With r2SCANh, we obtain for RaTi$_2$O$_5$ (space group Pnma, #62) a calculated band gap of 4.22 eV.
With an optimally tuned hybrid with spin-orbit coupling, we obtain for ZnGeAsP (space group I2$_1$2$_1$2$_1$, #24) a calculated band gap of 1.60 eV.
Calculations on Zn$_3$Al$_2$Te$_6$ (space group C2, #5) with hybrid DFT (HSE06) yield a calculated band gap of 2.47 eV.
With an optimally tuned hybrid with spin-orbit coupling, we obtain for monoclinic Cu$_2$SiS$_3$ a calculated band gap of 2.64 eV. When it is measured, the band gap is 2.56 eV (powder).
With hybrid DFT (HSE06), we obtain for BaSrLuBiO$_6$ (space group F$\bar{4}$3m, #216) a calculated band gap of 3.57 eV.
With r2SCAN+rVV10, we obtain for TlCr2Te4 (space group R-3m) a calculated band gap of 0.00 eV.
Calculations on calcium iodide (space group P$\bar{3}$m1, #164) with HSE06+D3 yield a calculated band gap of 4.36 eV. In experiments on CaI2 (P-3m1), the band gap is 6.0 eV.
Calculations on Mg$_4$Ag$_3$Sn (space group R$\bar{3}$m, #166) with DFT (r2SCAN) yield a calculated band gap of 0.00 eV.
Calculations on Ca$_5$Zn$_3$ (space group I4/mcm, #140) with DFT (r2SCAN) yield a calculated band gap of 0.00 eV.
With DFT (PBEsol), we obtain for VPd (space group P4/mmm) a calculated band gap of 0.00 eV.
Calculations on Ca$_2$TeCl$_2$ (space group R$\bar{3}$m, #166) with HSE06+D3 yield a calculated band gap of 3.26 eV.
Calculations on Cu$_2$HfTe$_3$ (space group C2/m, #12) with hybrid DFT (HSE06) yield a calculated band gap of 0.55 eV.
With hybrid DFT (HSE06), we obtain for MgGeTeO$_6$ (space group P$\bar{3}$1c, #163) a calculated band gap of 4.78 eV.
With hybrid DFT (HSE06), we obtain for CaBi2Te4 (space group R-3m) a calculated band gap of 1.25 eV.
With hybrid DFT (HSE06), we obtain for InSbSe (space group P$\bar{3}$m1, #164) a calculated band gap of 0.43 eV.
Calculations on potassium triniobate (space group P2$_1$/c, #14) with hybrid DFT (HSE06) yield a calculated band gap of 4.56 eV. Experiment gives KNb3O8 (Cmcm) an optical gap of 3.06 eV (solid-state synthesis, photocatalyst powder).
Calculations on strontium azide (space group Fddd, #70) with TASK yield a calculated band gap of 5.04 eV.
Calculations on MgZnTe$_2$ (space group P$\bar{4}$m2, #115) with evGW0 yield a calculated band gap of 3.19 eV.
With hybrid DFT (HSE06), we obtain for CsKTiO3 (space group C2/c) a calculated band gap of 5.47 eV.
With hybrid DFT (HSE06), we obtain for manganese orthosilicate (space group R$\bar{3}$, #148) a calculated band gap of 4.02 eV.
Calculations on CaCu5-type YCu$_5$ with DFT (r2SCAN) yield a calculated band gap of 0.00 eV.
Calculations on Mg$_2$SnGeAs$_4$ (space group I$\bar{4}$, #82) with hybrid DFT (HSE06) yield a calculated band gap of 1.39 eV.
With hybrid DFT (HSE06), we obtain for luzonite-type Ga$_3$AlAs$_4$ a calculated band gap of 1.75 eV. As measured, Ga0.75Al0.25As (alloy, F-43m) has a band gap of 1.81 eV (film, 300 K, direct, reflectivity).
With hybrid DFT (HSE06), we obtain for BaCa$_2$(AsO$_4$)$_2$ (space group R$\bar{3}$m, #166) a calculated band gap of 5.93 eV.
With DFT (r2SCAN), we obtain for MgRuF$_6$ (space group R$\bar{3}$, #148) a calculated band gap of 0.70 eV.
With r2SCAN+rVV10, we obtain for InTe$_5$ (space group Cm, #8) a calculated band gap of 0.00 eV.
With DFT (r2SCAN), we obtain for NiZnAl$_4$ (space group P4/mcc, #124) a calculated band gap of 0.00 eV.
Calculations on K2AgNbS4 (space group Fddd) with hybrid DFT (HSE06) yield a calculated band gap of 3.07 eV.
With TASK, we obtain for karrooite (MgTi2O5) (space group Cmcm) a calculated band gap of 3.67 eV. Experimentally, MgTi2O5 (Cmcm) has a band gap of 3.4 eV (pseudobrookite).
Calculations on In7Te10 (space group R32) with r2SCAN+rVV10 yield a calculated band gap of 1.35 eV.
Calculations on KNbO2(SeO4)·H2O (space group P21/c) with hybrid DFT (HSE06) yield a calculated band gap of 5.09 eV.
With TASK, we obtain for AlNb$_3$O$_9$ (space group Pmc2$_1$, #26) a calculated band gap of 3.60 eV.